Simulation summary

crystal & space group & case & functional & remark & computed electronic band gap [eV] & expt. \\
\hline
LiYPdGe & F-43m & - & HSE12s & - & 0.49 & - \\
SrLa2TiO6 & C2/m & - & PBEsol+U & - & 3.20 & - \\
CuPd2In3 & P4/mmm & - & HSEsol+SOC & - & 0.00 & - \\
rock-salt YN & Fm-3m & - & HSE12 & - & 1.39 & band gap 1.5 eV \\
Zr4V4Al3Ga & Amm2 & - & HSE12+SOC & - & 0.00 & - \\
VPb2I6 & C2/m & - & HSE06 & - & 2.80 & - \\
Y2CBr2 & R-3m & [11-20]–[0001] shear strain: +3.6% & DD-RSH-CAM & - & 1.87 & - \\
MoSi2-type Ti2Pd & I4/mmm & - & sX-LDA & - & 0.00 & - \\
Ag3SbO4 & P-43n & - & HISS & doubtful & 1.58 & - \\
VTaO4 & I41md & - & r2SCAN & - & 0.47 & - \\
YAuOSe & Cmme & - & HSE03 & - & 1.15 & - \\
Zn5Cu4 & I4/mmm & in the Au5Cu4 lattice & HSE06 & doubtful: it relaxed to a cell whose proportions differ from the given one's by over 8% & 0.00 & - \\
Cu3SbTe4 & C2/m & - & PBEsol & - & 0.00 & - \\
ordered Cd0.8Zn0.2Se0.2Te0.8 & I-4m2 & (001) in-plane biaxial strain of -1.5% & r2SCAN0 & - & 2.36 & - \\
ScGeSbSe4 & R3m & - & HSEsol & - & 0.43 & - \\
HfNb2TiC4 & P2/m & - & vdW-DF & - & 0.00 & - \\
TiPd2 & I4/mmm & +1% [100] uniaxial strain & r2SCAN & - & 0.00 & - \\
Zn6SSeTe4 & P3m1 & - & BEEF-vdW & - & 0.59 & - \\
Ba2CuAgCd2S5 & Cm & (001) in-plane biaxial strain of +2.25% & r2SCANh+SOC & - & 1.88 & - \\
Ag2Ga2SSe3 & C2 & - & r2SCAN & - & 1.07 & - \\
B3P2Sb & P3m1 & - & HSE06 & - & 0.55 & - \\
Zr4PtCu & I422 & - & LAK & - & 0.00 & - \\
Ag2AlAsS4 & P1 & (001) in-plane biaxial strain of +0.8% & LDA & - & 1.08 & - \\
MoNiGe & Pnma & - & MS-B86bl & - & 0.00 & - \\
CaIn2O4 & Fd-3m & - & HSE06 & - & 3.56 & CaIn2O4 (orthorhombic, Pnma): band gap 3.88 eV (powder, diffuse reflectance) \\
ordered Mg0.5Zn0.5O & P4/mmm & +0.5% [110] uniaxial strain & evGW0@r2SCAN & - & 4.07 & Mg0.5Zn0.5O (alloy, P63mc): band gap 4.5 eV (film) \\
ordered In0.5Ga0.5S0.5Se0.5 & P3m1 & - & SCAN & - & 0.88 & - \\
Cs2MgBr4 & I4/mmm & - & HISS & - & 5.54 & - \\
InAlAsBi & P2221 & - & LDA (VWN) & - & 0.00 & - \\
Hf3PtSe8 & P-3m1 & (0001) in-plane biaxial strain of +1.6%, no out-of-plane cell relaxation & r2SCAN+D3(BJ) & - & 0.58 & - \\
BaNiGa2 & R-3m & in the BaIrGa2 lattice & HSE12s & - & 0.00 & - \\
YTaO4 & I-4m2 & in the ScTaO4 lattice & DD-r2SCANH & - & 5.19 & unstrained YTaO4 (phase not stated): optical gap 5.0 eV (luminescence excitation spectrum) \\